DFT results

At the PBE+D3(BJ) level, ordered Mg₀.₇₅Zn₀.₂₅O (space group Pm-3m) shows an average volume per atom of 9.6 Å^3/atom.
According to PET-OMat-S (machine-learned potential), Pt₂RuNiSi₄ (space group Pm) (pressurized to 12 GPa) has an average volume per atom of 13.4 Å^3/atom.
At the SevenNet-0 (machine-learned potential) level, MgCdZnO₃ (space group P3m1) shows an average volume per atom of 13.8 Å^3/atom.
At the r2SCAN level, Al4N3P (space group P3m1) shows an average volume per atom of 12.5 Å^3/atom.
According to PBE, perovskite BaZrS₃ (space group Pnma) (ε_biax = -4.5% in the (010) plane) has an average volume per atom of 24.1 Å^3/atom.
At the PBE level, Ga (space group I-43d) (ε_biax = +1% in the (111) plane) shows an average volume per atom of 19.0 Å^3/atom. Measurements on unstrained Ga (Cmcm) find a volume of 18.63 Å³/atom (220 K, diffraction).
At the SevenNet-0 (machine-learned potential) level, KCrAs₂S₇ (space group C2) (ε_biax = +1.6% in the (001) plane) shows an average volume per atom of 27.5 Å^3/atom.
According to PBE, beta-CoGa (uniaxial strain ∥ [111]: +1.6%) has an average volume per atom of 12.1 Å^3/atom. In experiments on unstrained CoGa (Pm-3m), the volume is 11.92 Å³/atom (diffraction).
At the PBE level, rock-salt LaS shows an average volume per atom of 25.4 Å^3/atom. When LaS (Fm-3m) is measured, the volume is 24.24 Å³/atom (diffraction).
According to r2SCAN, B2 ScCu (space group Pm-3m) has an average volume per atom of 16.9 Å^3/atom. As measured, it has a volume of 17.26 Å³/atom (diffraction).
At the GFN1-xTB (tight binding) level, CSi3 (space group P3m1) (-0.5% biaxial strain in the (0001) plane) shows an average volume per atom of 16.2 Å^3/atom.
At the rev-vdW-DF2 level, WReTe₄ (space group P-6m2) shows an average volume per atom of 25.7 Å^3/atom.
At the PET-OMat-S (machine-learned potential) level, Co₃Pd (space group P-6m2) shows an average volume per atom of 12.1 Å^3/atom.
At the PBE+U level, Rb₂TlCr₃F₁₂ (space group R-3m) shows an average volume per atom of 17.2 Å^3/atom.
According to PBEsol, ZrPtSi (space group Pnma) (-1.5% biaxial strain in the (001) plane) has an average volume per atom of 15.8 Å^3/atom. Measurements on unstrained ZrPtSi (Pnma) find a volume of 16.17 Å³/atom (295 K, diffraction).
At the LDA level, Ta₂O₅ (space group Pmm2) shows an average volume per atom of 12.0 Å^3/atom. In experiments on Ta2O5 (Pmmm), the volume is 12.73 Å³/atom (diffraction).
At the PET-OMat-S+D3(BJ) (machine-learned potential) level, ordered Sc₀.₅Al₀.₅N (space group P3m1) shows an average volume per atom of 12.3 Å^3/atom.
At the PBE level, Hf₅NbC₃N₃ (space group P3m1) (ε_biax = -0.5% in the (0001) plane) shows an average volume per atom of 11.9 Å^3/atom.
According to PET-OMat-S (machine-learned potential), ZrSiC₂ (space group R3m) has an average volume per atom of 13.6 Å^3/atom.
At the PBE level, RuIrCo2 (space group C2/m) (+1.6% uniaxial strain along [010]) shows an average volume per atom of 12.7 Å^3/atom.
According to PBE, lithium niobate-type ZnGeO₃ (ε_biax = +2% in the (10-10) plane) has an average volume per atom of 10.2 Å^3/atom.
According to CHGNet 0.3.0+D3(BJ) (machine-learned potential), ZrHfSiO6 (space group P2) (+4.5% uniaxial strain along [010]) has an average volume per atom of 20.8 Å^3/atom.
According to r2SCAN, B1 InN has an average volume per atom of 12.7 Å^3/atom. As measured, InN (P63mc) has a volume of 15.39 Å³/atom (diffraction).
According to SevenNet-l3i5+D3(BJ) (machine-learned potential), β-Si3N4 (space group P63/m) has an average volume per atom of 10.4 Å^3/atom. In the lab, Si3N4 (P63/m) shows a volume of 10.40 Å³/atom (295 K, diffraction).